First-principles data

vdW-DF2 run on Gd4GaSbS9 (space group Aea2, #41) finished: a-axis length = 14.005 Å, cell parameter along the b axis = 14.445 Å, c lattice constant = 14.632 Å [expt.: a = 13.573, b = 13.896, c = 14.098 Å (293 K, diffraction, on the paper's own axes)]
HSE06 run on GdFe3(BO3)4 (space group R32) finished: a-axis length = 9.551 Å, c lattice constant = 7.610 Å [expt.: a = 9.52, c = 7.544 Å (trigonal huntite type, single crystal, 293 K, hexagonal setting, single-crystal X-ray diffraction)]
PBE+U run on europium iron garnet (Eu3Fe5O12) finished: a-axis length = 12.632 Å [expt.: a = 12.498 Å (garnet)]
vdW-DF-cx run on modified-fluorite RuO2 finished: a-axis length = 4.831 Å [expt.: a = 4.859 Å (time-of-flight neutron powder diffraction)]
LAK run on TmAu2 (space group I4/mmm) finished: a-axis length = 3.743 Å, c lattice constant = 9.132 Å [expt.: a = 3.648, c = 8.9 Å (MoSi2 type)]
PBE run on Ba3InS4Cl (space group I4/mcm, #140) finished: a-axis length = 8.445 Å, c lattice constant = 14.551 Å [expt.: a = 8.361, c = 14.381 Å (296 K, diffraction)]
PBE+U run on LaVO4 (space group P21/c) finished: a-axis length = 6.770 Å, cell parameter along the b axis = 7.342 Å, c lattice constant = 8.455 Å, angle between the a and c axes = 125.52 deg [expt.: b = 7.283 Å (powder XRD at ambient pressure, on the paper's own axes)]
vdW-DF3-opt2 run on SbAs (space group R3m, #160) finished: a-axis length = 4.086 Å, c lattice constant = 10.865 Å [expt.: a = 4.066, c = 10.889 Å (single crystal, 295 K, single-crystal X-ray diffraction)]
PBEsol run on KGaSnSe4 (space group I222, #23) finished: a-axis length = 6.410 Å, cell parameter along the b axis = 8.157 Å, c lattice constant = 8.147 Å
r²SCAN+D4 run on Cr2(SO4)3 (space group R-3, #148) finished: a-axis length = 8.094 Å, c lattice constant = 21.990 Å [expt.: a = 8.132, c = 21.943 Å (hexagonal)]
PBE run on L12 FeNi3 (space group Pm-3m) finished: a-axis length = 3.544 Å [expt.: a = 3.54 Å (L1_2)]
HSE06+D3 run on BiSbTeSe2 (space group R3m, #160) finished: a-axis length = 4.112 Å, c lattice constant = 28.516 Å [expt.: a = 4.16, c = 29.41 Å (powder XRD of crushed crystals)]
AM05 run on K2Cd(CN)4 (space group Fd-3m, #227) finished: a-axis length = 12.992 Å [expt.: a = 12.87 Å (H1_1 (spinel type), diffraction)]
PBE run on LaNiO2 (space group P4/mmm) finished: a-axis length = 3.963 Å, c lattice constant = 3.385 Å [expt.: a = 3.958, c = 3.363 Å (infinite-layer tetragonal, 300 K, powder XRD)]
MS2 run on Cs2Hg6S7 (space group P42nm, #102) finished: a-axis length = 14.103 Å, c lattice constant = 4.211 Å [expt.: a = 14.063, c = 4.189 Å (tetragonal, 215 K)]
PBE run on alpha-MnAs finished: a-axis length = 3.667 Å, c lattice constant = 5.502 Å [expt.: a = 3.74, c = 5.75 Å (hexagonal, X-ray diffraction)]
r²SCAN+D4 run on HgIn2Se4 (space group I-4, #82) finished: a-axis length = 5.902 Å, c lattice constant = 11.603 Å [expt.: a = 5.764, c = 11.8 Å (defect chalcopyrite, 298 K)]
HSE06+D3 run on FeOCl (space group Pmmn, #59) finished: a-axis length = 3.295 Å, cell parameter along the b axis = 3.752 Å, c lattice constant = 7.917 Å [expt.: a = 3.79 Å (on the paper's own axes)]
LAK run on NaCl-type LaTe finished: a-axis length = 6.602 Å [expt.: a = 6.41 Å (rock-salt)]
r²SCAN+D4 run on In2Te3 (space group Imm2, #44) finished: a-axis length = 4.392 Å, cell parameter along the b axis = 13.231 Å, c lattice constant = 6.283 Å
r²SCAN+D3 run on marshite (CuI) finished: a-axis length = 5.980 Å [expt.: a = 6.054 Å (zincblende)]
r²SCANh run on L12 YPt3 finished: a-axis length = 4.087 Å [expt.: a = 4.069 Å (diffraction)]
RPBE run on Tl2CeP2S7 (space group P21/c, #14) (remark: it relaxed far from the starting structure) finished: a-axis length = 10.266 Å, cell parameter along the b axis = 6.938 Å, c lattice constant = 23.264 Å, angle between the a and c axes = 112.15 deg
PBE0 run on CsIO3 (space group R3m, #160) finished: a-axis length = 6.690 Å, c lattice constant = 8.215 Å [expt.: a = 6.605 Å]
PBE run on BaH2 (space group Pnma) finished: a-axis length = 6.826 Å, cell parameter along the b axis = 4.155 Å, c lattice constant = 7.845 Å [expt.: a = 6.792, b = 4.168, c = 7.858 Å (diffraction, on the paper's own axes)]
vdW-DF3-opt2 run on CsErZnSe3 (space group Cmcm) finished: a-axis length = 4.099 Å, cell parameter along the b axis = 15.734 Å, c lattice constant = 10.785 Å [expt.: a = 4.117, b = 15.816, c = 10.857 Å (153 K, diffraction, on the paper's own axes)]
r²SCAN+D3 run on mixed-valence perovskite CsAuBr3 finished: a-axis length = 7.713 Å, c lattice constant = 11.336 Å [expt.: a = 7.787 Å (tetragonal distorted perovskite, single crystal, 298 K, single-crystal X-ray diffraction)]
HSE06+D3 run on Heusler Ru2TiSn finished: a-axis length = 6.144 Å
B3LYP run on sursassite (Mn2Al3Si3O11(OH)3) finished: a-axis length = 8.738 Å, cell parameter along the b axis = 5.794 Å, c lattice constant = 9.778 Å, angle between the a and c axes = 109.46 deg
PBEsol run on MgBr2 (space group P-3m1) finished: a-axis length = 3.819 Å, c lattice constant = 6.601 Å [expt.: a = 3.841 Å (CdI2 type)]
LDA run on galenobismutite (PbBi2S4) finished: a-axis length = 11.522 Å, cell parameter along the b axis = 4.019 Å, c lattice constant = 14.330 Å [expt.: a = 11.79, b = 4.1, c = 14.59 Å (diffraction, on the paper's own axes)]
optB88-vdW run on Zn2P2S6 (space group C2/m) finished: a-axis length = 6.006 Å, cell parameter along the b axis = 10.398 Å, c lattice constant = 6.787 Å, angle between the a and c axes = 107.10 deg [expt.: a = 5.97 Å (on the paper's own axes)]